Volume: theory against experiment

BiTe (P-3m1). Calculations give 36.27 Å³/atom with DFT (r2SCAN), 32.77 Å³/atom with DFT-LDA, 36.31 Å³/atom with DFT (PBE), 33.63 Å³/atom with DFT (PBEsol) and 33.65 Å³/atom with PBE+D4. Experiment gives 33.89 Å³/atom (diffraction) and 33.94 Å³/atom (diffraction).

C8H10CoN4O6S2 (P-1). Calculations give 9.69 Å³/atom with r2SCAN+rVV10. In the lab it is 10.07 Å³/atom (300 K, diffraction).

C12H16I3KMnO15 (P1). Calculations give 11.68 Å³/atom with r2SCAN+U+rVV10. In the lab it is 12.11 Å³/atom (296 K, diffraction).

CeRhC2 (P43). Calculations give 14.71 Å³/atom with DFT (r2SCAN). Measurements give 14.69 Å³/atom (diffraction).